First-principles data

NbPt in P4/mmm
functional: AM05+SOC
calculated band gap: 0.00 eV
experimental value: NbPt (phase not stated): band gap = 0 eV (a metal, no gap)

Cd5SSeTe3 in R3m, No. 160, ε_[0001] = -0.8%, uniaxial
functional: DD-r2SCANH
calculated band gap: 1.34 eV

AgCuAl2Se4 in I-42m, No. 121
functional: DD-RSH-CAM
calculated band gap: 2.07 eV

Ca4Sn2TeSe5 in C2/m
functional: LDA
calculated band gap: 1.09 eV

Zr3S3Se2Te in Cm, No. 8, biaxial ε_∥ = +1.5%, (001) plane
functional: HSE06+D3(BJ)
calculated band gap: 0.74 eV

In4PAs3 in Amm2
functional: HSE
calculated band gap: 0.59 eV

HgSc4As4Se in R3m, +3% uniaxial strain along [11-20]
functional: HSE
calculated band gap: 2.08 eV

wurtzite indium phosphide in P63mc, No. 186
functional: DD-PBE0
calculated band gap: 1.24 eV
experimental value: InP (P63mc): band gap = 1.42 eV (nanostructure, 300 K, photoluminescence)

CaSnSe2 in P4/mmm, No. 123
functional: HSE
calculated band gap: 0.00 eV

MgZrAu2Si2 in P-6m2
functional: r2SCAN+D3(BJ)-ATM
calculated band gap: 0.00 eV

Hf4PdIn in P2/m, No. 10
functional: HSE
calculated band gap: 0.00 eV

Ba2Mg3Ag in R-3m, No. 166
functional: HSE03+SOC
calculated band gap: 0.00 eV

CdB2GeO6 in R-3
functional: HISS
calculated band gap: 6.56 eV

Al2GeTe in I-42d, No. 122, shear strain of +1.5% between the [100] and [001] directions
functional: HSE
calculated band gap: 1.60 eV

K5AuO2Te in P4/mmm, No. 123
functional: HSE
calculated band gap: 2.47 eV

HfSnS2Se2 in P-3m1, No. 164
functional: HSE12
calculated band gap: 1.08 eV